First-principles data

| compound | space group | case | method | remark | calculated E_g^dir [eV] | experimental value |
|---|---|---|---|---|---|---|
| Cs₂MgH₄ | No. 139 | uniaxial strain ∥ [100]: +1.6%, transverse dimensions constant | AM05 | - | 3.114 | - |
| BaGeF₆ | No. 166 | fixed BaSiF₆ cell | DSH | - | 12.48 | - |
| TlYTe₂ | No. 160 | - | HSE06 | - | 2.309 | - |
| CaPbSO₆ | No. 149 | - | HSE06 | - | 3.457 | - |
| Sr₃VBiO₈ | No. 160 | - | HISS | - | 4.553 | - |
| InAlPSb | R3m | -1.2% biaxial strain in the (0001) plane | MN12-SX | doubtful | 0.219 | - |
| In₂AlP₃ | No. 36 | - | HSEsol | - | 2.154 | - |
| ordered Sc₀.₅Al₀.₅N | No. 26 | uniaxial strain ∥ [010]: +1.5%, transverse dimensions constant | DD-r²SCANH | - | 3.705 | - |
| MgZnO2 | P-4m2 | +1% biaxial strain in the (001) plane | B3LYP | - | 3.880 | MgZnO2 (alloy, P63mc): band gap = 4.5 eV (film) |
| Al₃BN₂P₂ | No. 156 | - | HISS | doubtful | 0.480 | - |
| ScInS₃ | No. 161 | fixed ScBiS₃ cell | revPBE0 | - | 2.933 | - |
| MgAs₂O₆ | No. 12 | fixed MgV₂O₆ cell | mBJ | - | 3.726 | - |